Within SevenNet-0 (machine-learned potential), Sr2ZrRuO6 in C2/m is found to have a formation energy of -2.53 eV per atom. Within SevenNet-0 (machine-learned potential), MnBiS2Cl in C2/m is found to have a formation energy of -0.66 eV per atom. TiNbVN3 in P3m1 was studied in MS2, where its density of states within about 0.4 eV of the Fermi level equals 0.447 states/eV per atom. Within PBEsol, Sn4AlInN2 in P-6m2 is found to have a formation energy of 0.24 eV per atom. α-quartz SiO2 (+2.4% biaxial strain in the (0001) plane, other dimensions held) was studied in r2SCAN, where its electron effective mass equals 0.51 electron masses. Measurements on SiO2 (amorphous) find an electron mass of 0.5 m_e (film, tunnelling effective mass, thermally grown thin oxide, Fowler-Nordheim tunnelling). TiWO4 in I-4m2 (on the lattice of NbWO4) was studied in vdW-DF-C09, where its theoretical band gap equals 0.00 eV. Within PBEsol, C15 MgZn2 in Fd-3m (-2% biaxial strain in the (001) plane) (remark: doubtful) is found to have an energy relative to the unstrained cell of 7.155 meV/atom. Mo4SSeTe6 in Pm was studied in rev-vdW-DF2, where its formation energy equals -0.39 eV per atom. CSi2O6 in C222 was studied in revPBE, where its electron effective mass equals 0.55 electron masses. Pb2HfRuO6 in C2/m was studied in PW91, where its magnetic moment equals 0.20 μB per atom. Within PET-MAD-S 1.6 (machine-learned potential), a sheet of TaSnS4 (+2% biaxial strain in its plane) is found to have an energy relative to the unstrained cell of 7.260 meV/atom and a mean in-plane stress, positive in tension of 1.507 N/m. Co2NiCu in R3m (+2.4% biaxial strain in the (10-10) plane) was studied in EAM (force field), where its volume equals 11.6 Å³ per atom. Pt3Cd3Ga2 in Pm was studied in PBE, where its volume equals 20.0 Å³ per atom. Within PBE, Lu5Cr19C6 in Cmmm is found to have a formation energy of 0.07 eV per atom. Within r2SCAN, GaAl4As5 in Cm (-3% uniaxial strain along [001]) is found to have a theoretical band gap of 1.51 eV. Within PBEsol, SnGe3O8 in Cmmm (-2.4% uniaxial strain along [010]) is found to have a lattice constant a of 6.326 Å, a lattice constant b of 6.275 Å, a lattice constant c of 6.004 Å, a density of 6.474 g/cm³, a mean distance to the nearest neighbour of 1.910 Å and a shortest distance from Ge to its first shell of neighbours of 1.896 Å. La3GdPt4Bi4 in P-43m (+1.5% uniaxial strain along [001]) was studied in MACE-MPA-0 (machine-learned potential), where its energy relative to the unstrained cell equals 1.742 meV/atom and its uniaxial stress, positive in tension equals 1.312 GPa. Within PBEsol, InBPAs in R3m is found to have an elastic constant C44 of 43.32 GPa. Within PET-MAD-S 1.6 (machine-learned potential), InGa2Bi3 in P3m1 is found to have a volume of 34.2 Å³ per atom. RuSi2 in Fm-3m (on the lattice of NiSi2) was studied in r2SCAN, where its lowest optical phonon at the zone centre (negative if imaginary) equals 359.2 cm⁻¹. CoFe2Ni in P4mm was studied in PET-OMat-S (machine-learned potential), where its volume equals 11.3 Å³ per atom. Within PBE, Li2CuBr3 in P-3m1 is found to have a theoretical smallest direct gap of 2.147 eV. Within mBJ, double perovskite Ca3WO6 (+0.8% biaxial strain in the (001) plane) is found to have a theoretical band gap of 4.10 eV. In experiments on unstrained Ca3WO6 (P21/c), the band gap is 3.6 eV (powder, diffuse reflectance). β-NaS in P6_3/mmc (at 6 GPa) was studied in PBE+D3(BJ) (remark: doubtful), where its hole mass (harmonic mean over directions) equals 0.868 m_e.